DFT results

## BiPd2Y (P4/mmm), P4/mmm configuration, 33% heteroatomic pairs
PBEsol results
volume: 20.6 Å³ per atom

## Al3Ga3N5P (Pmm2), -1% strain applied along the [010] axis
PET-OMat-S (machine-learned potential) results
volume: 12.4 Å³ per atom

## In2ZnSnSe4 (I-42m)
PBEsol results
volume: 25.3 Å³ per atom

## Mg2SnZnO4 (P2/m), at 8 GPa
HSE06 results
volume: 10.8 Å³ per atom

## PbRb2Cl4 (C2/m)
PET-OMat-S (machine-learned potential) results
remark: doubtful: it relaxed to a cell whose proportions differ from the given one's by over 8%
volume: 35.3 Å³ per atom

## Ge5SSe3Te (R3m), R3m configuration, 29% heteroatomic pairs
r²SCAN results
volume: 23.9 Å³ per atom

## Cu4Ni3Co (P4mm)
EAM (force field) results
volume: 11.4 Å³ per atom

## Fe13Ba2O22 (Cmce)
r²SCAN results
volume: 11.1 Å³ per atom

## Co2BiF9 (P321)
PBEsol results
volume: 13.8 Å³ per atom

## NiPtSi2 (Pmc21)
PBEsol results
volume: 13.3 Å³ per atom

## AgV8 (I4/mmm)
PET-MAD-S 1.6 (machine-learned potential) results
volume: 13.8 Å³ per atom

## Ni2RhW (I4/mmm), under biaxial strain of -1% in the (100) plane
r²SCAN results
volume: 12.4 Å³ per atom

## ZnCd3SeTe3 (P3m1)
LDA results
volume: 29.7 Å³ per atom

## K2NbVS4 (P-6m2)
TM results
volume: 19.1 Å³ per atom

## Mg2Cd3S3Se2 (Imm2), +0.5% uniaxial strain along [001]
MACE-MPA-0 (machine-learned potential) results
volume: 26.6 Å³ per atom

## chalcopyrite ZnGeAs2 (I-42d), +2% biaxial strain in the (100) plane
r²SCAN results
volume: 23.0 Å³ per atom
expt.: unstrained ZnGeAs2 (I-42d): volume 22.40 Å³/atom (diffraction)

## V2MoO8 (C2)
r²SCAN results
volume: 12.9 Å³ per atom
expt.: V2MoO8 (Cmm2): volume 13.18 Å³/atom (diffraction)

## RbCdCl2Br (P4/mmm)
r²SCAN results
volume: 30.0 Å³ per atom

## InTlNi4Hf4Sb2 (I-4)
r²SCAN results
volume: 18.7 Å³ per atom

## HfV2SnS8 (P2/m), spins ferromagnetic
HSE06+D3(BJ) results
volume: 19.2 Å³ per atom

## Cu9Cd2Ge (P4/mmm)
r²SCAN results
volume: 13.1 Å³ per atom

## PtCo7 (Fm-3m), under biaxial strain of +3% in the (001) plane
PBEsol results
volume: 11.4 Å³ per atom

## AlCd2AgSe4 (P1)
PBEsol results
volume: 26.2 Å³ per atom

## ZnGa2GeN4 (I-42m)
PBEsol results
volume: 11.3 Å³ per atom

## CsCl-type YMg
HSE06 results
volume: 27.7 Å³ per atom
expt.: volume 27.65 Å³/atom (diffraction)

## Si3GeC4 (Amm2), at 6 GPa
PBEsol results
volume: 10.9 Å³ per atom

## Ca4SSe3 (Cmmm)
TM results
volume: 25.0 Å³ per atom

## Pb3Te4 (C2/m)
r²SCAN results
volume: 36.5 Å³ per atom

## Ca2Sr2SiGe (P-4m2), at 1.5 GPa
PBEsol+D3 results
volume: 31.0 Å³ per atom

## MgPb4S2Se3 (R-3m)
PBEsol results
volume: 25.7 Å³ per atom

## BaCaSnO4 (Cmc21)
r²SCAN results
volume: 15.2 Å³ per atom

## GaPdIrFe (F-43m)
r²SCAN results
volume: 13.9 Å³ per atom